First-principles data

Within GGA-PBEsol, α-nickel(II) sulfide is found to have a volume of 12.7 A^3/atom. In experiments on it, the volume is 13.71 Å³/atom (300 K, diffraction). Ru3 Ti5 (Im-3m) was studied in WC, where its volume equals 14.6 A^3/atom. O12 Sn3 Sr1 Ti4 (Amm2) was studied in GGA-PBEsol, where its volume equals 13.0 A^3/atom. Within Stillinger-Weber (force field), ordered CdS0.25Te0.75 (R3m) is found to have a volume of 31.5 A^3/atom. Within r2SCAN+rVV10, Hg6S2SeTe3 (Pmmm) is found to have a volume of 24.7 A^3/atom. Within SG4, Ag2 Au2 Ga1 (C2/c) is found to have a volume of 16.5 A^3/atom. Ba1 Ca1 Ge1 S4 (P21/m) (-2% uniaxial strain along [100]) was studied in GGA-PBEsol, where its volume equals 24.5 A^3/atom. D019 Co3Pt (spins parallel) was studied in GGA-PBEsol, where its volume equals 11.7 A^3/atom. Within r2SCAN-L, Ag2HgBr2I2 (P1) is found to have a volume of 35.3 A^3/atom. L12 FePd3 (Pm-3m) was studied in HSE06, where its volume equals 14.5 A^3/atom. Al4 Ni1 Ru3 (Cmmm) (+1.6% uniaxial strain along [001]) was studied in r²SCAN, where its volume equals 13.0 A^3/atom. Fe3 Ni12 Pt1 (P4/mmm) was studied in GGA-PBEsol, where its volume equals 10.9 A^3/atom.